DFT results

PBEsol run on PuAl2 [Fd-3m] finished: a-axis lattice constant = 7.660 Å [measured: a = 7.848 Å (Cu2Mg type)]
r²SCAN+rVV10 run on 1T-TiS2, Ca substituting for Ti, 1/9 substitution finished: a-axis lattice constant = 3.476 Å, c lattice constant = 5.628 Å, ⟨dNN⟩ (dopant site, 6-fold coordination) = 2.669 Å, relative change in mean atomic volume = 1.873 %
r²SCAN run on Sr2ZnTeO6 [C2/m], F substituting for O (5-fold site), 1/24 substitution finished: a-axis lattice constant = 9.805 Å, unit-cell parameter b = 5.627 Å, c lattice constant = 5.682 Å, ⟨dNN⟩ (dopant site, 2-fold coordination) = 2.187 Å, relative change in mean atomic volume = 1.960 %
r²SCAN run on TiMo2Si2C5 [R3m] finished: a-axis lattice constant = 3.170 Å, c lattice constant = 40.68 Å
PBEsol run on Co6Cu [C2/m], Au substituting for Co (next to 10 Co and 2 Cu), 1/30 substitution finished: a-axis lattice constant = 8.231 Å, unit-cell parameter b = 2.475 Å, c lattice constant = 7.418 Å, ⟨dNN⟩ (dopant site, 12-fold coordination) = 2.553 Å, relative change in mean atomic volume = 1.896 %
PBEsol run on PuSi [Pnma], Ge substituting for Si, 6.25% Ge finished: a-axis lattice constant = 7.847 Å, unit-cell parameter b = 3.815 Å, c lattice constant = 5.620 Å, ⟨dNN⟩ (dopant site, 2-fold coordination) = 2.472 Å, relative change in mean atomic volume = 0.521 %
r²SCAN run on Ta2Ru3 [I4/mmm] finished: a-axis lattice constant = 3.168 Å, c lattice constant = 15.61 Å, mass density = 14.09 g/cm³, mean nearest-neighbour distance = 2.629 Å, smallest interatomic separation = 2.590 Å
PBEsol run on rock-salt TiC [Fm-3m], Cr substituting for Ti, 12.5% Cr finished: a-axis lattice constant = 4.258 Å, ⟨dNN⟩ (dopant site, 6-fold coordination) = 2.091 Å, relative change in mean atomic volume = -2.452 %
r²SCAN run on Sr3Pd7In2 [R-3m] finished: a-axis lattice constant = 5.745 Å, c lattice constant = 26.12 Å
r²SCAN run on Cu3SbSe4 [I-42m] finished: a-axis lattice constant = 5.661 Å, c lattice constant = 11.31 Å [measured: a = 5.654 Å]
r²SCAN run on Ni2Ge [P63/mmc], Fe substituting for Ge, 1 in 12 finished: a-axis lattice constant = 3.982 Å, c lattice constant = 5.016 Å, ⟨dNN⟩ (dopant site, 11-fold coordination) = 2.514 Å, relative change in mean atomic volume = -0.198 %
HSE06 run on Cd2ZnSSe2 [Cmc21] finished: a-axis lattice constant = 12.60 Å, unit-cell parameter b = 7.225 Å, c lattice constant = 6.765 Å, mass density = 5.180 g/cm³, mean nearest-neighbour distance = 2.462 Å, smallest interatomic separation = 2.356 Å
r²SCAN+rVV10 run on TaMoS3Se [P3m1] finished: a-axis lattice constant = 3.282 Å, c lattice constant = 25.04 Å
PBEsol run on CaF2-type UN2, O substituting for N, 1/32 substitution finished: a-axis lattice constant = 5.227 Å, ⟨dNN⟩ (dopant site, 4-fold coordination) = 2.302 Å, relative change in mean atomic volume = 0.135 %
r²SCAN run on IrCo5 [P-62m], Zn substituting for Co (next to 9 Co and 3 Ir), 1/30 substitution finished: a-axis lattice constant = 4.402 Å, c lattice constant = 4.100 Å, ⟨dNN⟩ (dopant site, 12-fold coordination) = 2.554 Å, relative change in mean atomic volume = 0.418 %
r²SCAN run on Al8C3N4 [R-3m], Be substituting for Al (next to 3 C), 1/24 substitution finished: a-axis lattice constant = 3.183 Å, c lattice constant = 55.65 Å, ⟨dNN⟩ (dopant site, 3-fold coordination) = 1.744 Å, relative change in mean atomic volume = -1.369 %
r²SCAN run on chalcopyrite AgGaS2 [I-42d], Zr substituting for Ga, 10% Zr substitution finished: a-axis lattice constant = 5.745 Å, c lattice constant = 10.60 Å, ⟨dNN⟩ (dopant site, 4-fold coordination) = 2.463 Å, relative change in mean atomic volume = 1.655 %
r²SCAN run on AgInSe2 [R-3m], Mn substituting for Ag, 14.3% Mn substitution finished: a-axis lattice constant = 3.971 Å, c lattice constant = 19.74 Å, ⟨dNN⟩ (dopant site, 6-fold coordination) = 2.772 Å, relative change in mean atomic volume = -0.436 %
r²SCAN run on BaMg2As2O8 [R-3], W substituting for As, 1 in 8 finished: a-axis lattice constant = 5.034 Å, c lattice constant = 23.31 Å, ⟨dNN⟩ (dopant site, 4-fold coordination) = 1.842 Å, relative change in mean atomic volume = 0.778 %
r²SCAN run on Fe3Co [P4/nmm] finished: a-axis lattice constant = 2.833 Å, c lattice constant = 11.49 Å
HSE06+D3 run on SnP2O6F2 [P-3] finished: a-axis lattice constant = 5.076 Å, c lattice constant = 6.710 Å, mass density = 3.490 g/cm³, mean nearest-neighbour distance = 1.559 Å, average spacing between neighboring layers = 6.710 Å
r²SCAN run on CaPd12Sn3 [P4/mmm], Sb substituting for Sn (site 2 of 2), 1/6 substitution finished: a-axis lattice constant = 4.032 Å, c lattice constant = 16.05 Å, ⟨dNN⟩ (dopant site, 12-fold coordination) = 2.826 Å, relative change in mean atomic volume = 0.097 %
r²SCAN run on Ba2Hf3O8 [C2/m] finished: a-axis lattice constant = 12.54 Å, unit-cell parameter b = 6.536 Å, c lattice constant = 5.502 Å, mass density = 7.364 g/cm³, mean nearest-neighbour distance = 2.140 Å, conventional unit-cell parameter β = 110.3 degrees
r²SCAN run on In7P2As3Sb2 [Cm], Al substituting for In (site 1 of 7), 1/21 substitution finished: a-axis lattice constant = 7.549 Å, unit-cell parameter b = 4.349 Å, c lattice constant = 25.09 Å, ⟨dNN⟩ (dopant site, 4-fold coordination) = 2.583 Å, relative change in mean atomic volume = -0.948 %